Computed values

* WS2 in P63/mmc, sheet, 2 layers: rVV10 E_vac − E_VBM 5.39 eV [expt.: WS2 (R3m): ionisation energy = 5.74 eV (film, 1 layer)]
* Bi2Sb2Se3Te3 in Cm, no. 8, sheet, 3-layer slab: HSE06@PBE (remark: doubtful) E_vac − E_VBM 5.50 eV